First-principles data

Formula & Space group & System & Method & Remark & Result & observed \\
\hline
fcc Ir & - & - & r²SCAN+D3 & - & net moment 0.0 μB per atom & - \\
monoclinic Li$_2$MoO$_3$(TeO$_3$) & P2$_1$/c & - & PBE & - & lattice constant a 5.417 Å; lattice constant b 13.373 Å; lattice constant c 8.535 Å; cell angle β 124.64 degrees & - \\
Mn2ZnAs2 & P-3m1 & - & r²SCAN+rVV10 & - & spin moment of Mn 3.92 μB & - \\
tetragonal ZnMn$_2$O$_4$ & I4$_1$/amd & - & AM05 & - & spin moment of Mn 3.04 μB & - \\
orthorhombic Ba$_3$Gd$_2$P$_4$S$_{16}$ & Pbcn & - & LDA & - & spin moment of Gd 6.87 μB & - \\
orthorhombic Li$_2$GeO$_3$ & Cmc2$_1$ & - & AM05 & - & isotropic shear modulus 41.6 GPa; isotropic Young's modulus 103 GPa; isotropic Poisson's ratio 0.242; elastic constant C11 125 GPa; elastic constant C12 40.0 GPa; elastic constant C13 42.2 GPa & - \\
Tl-2212 (Tl$_2$Ba$_2$CaCu$_2$O$_8$) & - & - & LAK & - & spin moment of Cu 0.54 μB & - \\
CaC2-type BaC$_2$ & - & - & SCAN & - & energy of formation -0.1 eV per atom & formation enthalpy = -0.259 eV/atom (298.15 K) \\
Ni3Ti-type TiPd$_3$ & - & - & HSE06+D3 & - & lattice constant a 5.407 Å; lattice constant c 8.824 Å & a = 5.489, c = 8.964 Å (DO24) \\
ε-FeSi & - & - & HSE06 & - & theoretical least direct gap 0.36 eV & smallest direct gap = 0.07 eV (cubic FeSi (B20), single crystal, 7 K, spectroscopic ellipsometry) \\
monoclinic Na$_2$Zn$_3$(SeO$_3$)$_4$ & C2/c & - & PBE+D3 & - & volume 14 Å³ per atom & volume = 14.16 Å³/atom (293 K, diffraction) \\
zircon-type YVO$_4$ & - & - & HSE06 & - & highest phonon at Γ with LO-TO splitting 991 cm⁻¹ & - \\
B1 RbBr & - & - & r²SCAN+D4 & - & volume 41 Å³ per atom & volume = 40.65 Å³/atom (diffraction) \\
B1 RbF & - & - & r²SCANh & - & theoretical band gap 7.3 eV & band gap = 10.3 eV (NaCl structure) \\
MgCr2O4 & Fd-3m & - & r²SCAN0 & - & theoretical band gap 6.3 eV & MgCr2O4 (Fd-3m): optical gap = 1.95 eV (nanostructure, diffuse reflectance) \\
MgFe2O4 & Imma & - & HSE06+D3 & D3 may have made this false; without LO-TO splitting & top optical phonon 736 cm⁻¹ & - \\
scheelite-type CaMoO$_4$ & I4$_1$/a & - & PBE+D3 & - & energy of formation -2.6 eV per atom & formation enthalpy = -1546 kJ/mol (powellite, tetragonal, 298 K) \\
CsCl-type CsBr & Pm$\bar{3}$m & - & rev-vdW-DF2 & - & TO phonon at Γ 74.2 cm⁻¹ & zone-centre TO phonon = 75 cm⁻¹ (CsCl type) \\
orthorhombic La$_2$ZrS$_5$ & Pnma & - & HSEsol & - & theoretical band gap 1.8 eV & - \\
monoclinic YCl$_3$ & C2/m & - & PET-OMat (a learned potential that was trained on PBE), at its own relaxed structure and not DFT's & - & volume 36 Å³ per atom & volume = 31.05 Å³/atom (diffraction) \\
Os2Si3 & Pbcn & - & HSE06, corrected for spin-orbit coupling & - & theoretical least direct gap 1.40 eV & band gap = 2.3 eV (direct, approximate) \\
Tl4PbTe3 & I4/mcm & - & SCAN & - & energy of formation -0.3 eV per atom & - \\
half-Heusler TiCoSb & - & - & PBE+D3 & - & longitudinal speed of sound 5.89 km/s; transverse speed of sound 3.29 km/s; Debye temperature 428 K & longitudinal speed of sound = 5.691 km/s (half-Heusler, ceramic), transverse speed of sound = 3.23 km/s (half-Heusler, ceramic), Debye temperature = 417 K (half-Heusler, from elastic constants, sound velocity measurement) \\
CsCl-type YIr & - & - & revTPSS & - & volume 20 Å³ per atom & volume = 19.65 Å³/atom (diffraction) \\
nantokite (CuCl) & - & - & r²SCAN0 & - & lattice constant a 5.402 Å & a = 5.406 Å (γ, cubic, 298 K) \\
CsInTe2 & C2/c & - & PBEsol & - & energy of formation -0.7 eV per atom & - \\
hexagonal ScOs$_2$ & P6$_3$/mmc & - & BEEF-vdW & - & lattice constant a 5.223 Å; lattice constant c 8.546 Å & a = 5.179, c = 8.484 Å (hexagonal Laves C14, MgZn2-type, 300 K, powder XRD) \\
scheelite-type BaWO$_4$ & I4$_1$/a & r²SCAN-relaxed geometry & QSGW & - & theoretical least direct gap 8.64 eV & - \\
hcp Mg & - & - & PET-MAD, harmonic, on a structure that the potential relaxed and DFT didn't & without LO-TO splitting & top optical phonon 257 cm⁻¹ & highest zone-centre phonon = 7.23 THz (hcp, 290 K, Γ3+ mode, from force-constant fit to measured phonon data) \\
3C-SiC & F-43m & - & B3LYP & - & volume 10 Å³ per atom & volume = 10.35 Å³/atom (diffraction) \\
cristobalite-type BPO$_4$ & - & - & r²SCAN+D3 & - & volume 10 Å³ per atom & volume = 10.38 Å³/atom (diffraction) \\
orthorhombic Ba$_2$InSbSe$_5$ & Cmc2$_1$ & - & optB86b-vdW & - & lattice constant a 4.316 Å; lattice constant b 19.011 Å; lattice constant c 13.104 Å & a = 4.305, b = 18.968, c = 13.034 Å (153 K, X-ray diffraction, on the paper's own axes) \\